First-principles data

Task: estimate the HSE06@PBE result for tetragonal lanthanum oxytelluride [I4/mmm, tetragonal].
Answer: theoretical minimum direct band gap 3.298 eV

Q: What does GW (G₀W₀@PBE) give for Mg2Si [Fm-3m]?
A: The theoretical minimum direct band gap is 2.460 eV.
As measured, it has a smallest direct gap of 2.17 eV.

Q: What does GW (G₀W₀@PBE) give for tetragonal platinum(II) sulfide?
A: The theoretical minimum direct band gap is 1.108 eV.
Experiment gives it an optical gap of 0.8 eV (tetragonal, B17, polycrystal).

Q: What does mBJ give for rutile ZnF2 [P42/mnm] (+3% biaxial strain in the (001) plane)?
A: The theoretical minimum direct band gap is 6.713 eV.
Measurements on unstrained ZnF2 (P42/mnm) find a band gap of 7.0 eV.

Q: What does DFT (LDA) give for cubic CaF3Li [Pm-3m, cubic]?
A: The theoretical minimum direct band gap is 6.650 eV.

Q: What does r2SCANh give for tetragonal ordered Sc0.5In0.5N [P-4m2, tetragonal] (uniaxial [001] strain of +2.4%, laterally clamped)?
A: The theoretical minimum direct band gap is 2.856 eV.

Task: estimate the HSE06@PBE result for tetragonal BGaP2 [P-4m2, tetragonal].
Answer: theoretical minimum direct band gap 1.450 eV

Task: estimate the GW (G₀W₀@PBE) result for KF [Fm-3m] (at 6 GPa).
Answer: theoretical minimum direct band gap 10.57 eV
Experimentally, KF (Fm-3m) at ambient pressure has a band gap of 10.9 eV.

Task: estimate the DFT-HSE06 result for rhombohedral cadmium iodide [R-3m, rhombohedral].
Answer: theoretical minimum direct band gap 3.112 eV
Measurements on CdI2 (P63mc) find a smallest direct gap of 3.8 eV (at an unstated temperature, by optical reflectivity, on a single crystal).

Task: estimate the DFT-PBEsol result for alpha-N2SZr2 (P = 4 GPa).
Answer: theoretical minimum direct band gap 1.575 eV

Task: estimate the GW (G₀W₀@PBE) result for trigonal ordered AlP0.5As0.5 [P3m1, trigonal] ((11-20)-plane biaxial strain: +1.2%).
Answer: theoretical minimum direct band gap 2.585 eV

Q: What does HSEsol give for ScYAlN3 [P3m1]?
A: The theoretical minimum direct band gap is 2.520 eV.

Task: estimate the HSE06@PBE result for rhombohedral barium carbonate [R3m, rhombohedral].
Answer: theoretical minimum direct band gap 6.674 eV

Task: estimate the optB88-vdW result for hexagonal ordered Mg0.5Zn0.5O [P-6m2, hexagonal] (-3% biaxial strain in (0001), no Poisson relaxation).
Answer: theoretical minimum direct band gap 2.254 eV
Measurements on Mg0.5Zn0.5O (alloy, P63mc) find a band gap of 4.5 eV (film).

Task: estimate the DFT-PBE result for vacancy-ordered double perovskite Rb2ZrCl6 [Fm-3m].
Answer: theoretical minimum direct band gap 3.572 eV

Task: estimate the DFT-r2SCAN result for ceria (CeO2) [Fm-3m, cubic] ((001)-plane biaxial strain: -2%).
Answer: theoretical minimum direct band gap 2.333 eV
In the lab, unstrained CeO2 (fluorite, Fm-3m) shows a smallest direct gap of 3.37 eV (powder, diffuse reflectance).

Q: What does DFT-PBEsol give for gamma-copper(I) bromide?
A: The theoretical minimum direct band gap is 0.439 eV.
As measured, CuBr (F-43m) has a band gap of 3.08 eV (cubic (Td), single crystal, direct).

Q: What does DFT-PBEsol give for cubic perovskite rubidium zinc fluoride [Pm-3m, cubic]?
A: The theoretical minimum direct band gap is 5.161 eV.

Task: estimate the WC result for cuprite (cuprous oxide) (P = 8 GPa).
Answer: theoretical minimum direct band gap 0.652 eV
In the lab, Cu2O (Pn-3m) at ambient pressure shows a band gap of 2.1 eV (direct).

Q: What does PBE0 give for zinc-blende mercury sulfide?
A: The theoretical minimum direct band gap is 0.685 eV.
In experiments on HgS (F-43m), the optical gap is 0.54 eV (film, absorption edge from transmission and reflection).

Q: What does GW (G₀W₀@PBEsol) give for gallium phosphide (+1.5% biaxial strain in (001), no Poisson relaxation)?
A: The theoretical minimum direct band gap is 2.405 eV.
As measured, unstrained GaP (zincblende, F-43m) has a smallest direct gap of 2.78 eV (300 K).

Task: estimate the HSE06@PBE result for tetragonal boron arsenate [I-4, tetragonal] (at the lattice parameters of BPO4).
Answer: theoretical minimum direct band gap 6.838 eV

Task: estimate the DFT-HSE06 result for rhombohedral ordered Sn0.5Ge0.5S0.5Se0.5 [R3m, rhombohedral].
Answer: theoretical minimum direct band gap 0.355 eV

Q: What does SCAN give for cubic cesium calcium bromide?
A: The theoretical minimum direct band gap is 5.432 eV.

Task: estimate the GW (G₀W₀@PBE) result for 2H-SiC [P63mc] (at 5 GPa).
Answer: theoretical minimum direct band gap 5.049 eV
When SiC (cubic, F-43m) at ambient pressure is measured, the smallest direct gap is 6.0 eV (300 K).

Q: What does GW (G₀W₀@PBEsol) give for cubic boron nitride ((111)-plane biaxial strain: +2%)?
A: The theoretical minimum direct band gap is 10.60 eV.
As measured, BN (hexagonal (layered), P63/mmc) has a smallest direct gap of 6.42 eV (film, 300 K, photocurrent excitation spectroscopy).

Q: What does PBE0@PBE give for Li2PdO2 [Immm] (-2.25% uniaxial strain along [010], other dimensions held)?
A: The theoretical minimum direct band gap is 4.400 eV.

Task: estimate the PBE0 result for tetragonal AlBP2 [P-4m2, tetragonal] (+2% axial strain in the [100] direction).
Answer: theoretical minimum direct band gap 2.066 eV

Task: estimate the GW (G₀W₀@PBE) result for hexagonal lithium peroxide [P63/mmc, hexagonal] (P = 6 GPa).
Answer: theoretical minimum direct band gap 5.463 eV
In the lab, LiO (P63/mmc) at ambient pressure shows an optical gap of 3.0 eV (powder, 295 K, UV/Vis diffuse reflectance).

Task: estimate the GW (G₀W₀@PBE) result for β-beryllium oxide (+2.25% shear deformation between [100] and [001]).
Answer: theoretical minimum direct band gap 9.978 eV
In experiments on unstrained BeO (wurtzite, P63mc), the band gap is 10.6 eV.

Q: What does HSE06@PBE give for trigonal Au3CsTe2 [P-3m1, trigonal] (at the lattice parameters of CsAu3Se2)?
A: The theoretical minimum direct band gap is 2.251 eV.

Q: What does PBE0@PBE give for cubic boron arsenide [F-43m, cubic] (+3% biaxial strain in (001), no Poisson relaxation)?
A: The theoretical minimum direct band gap is 4.362 eV.
Experiment gives unstrained BAs (zinc blende, F-43m) a smallest direct gap of 4.12 eV (300 K, spectroscopic ellipsometry).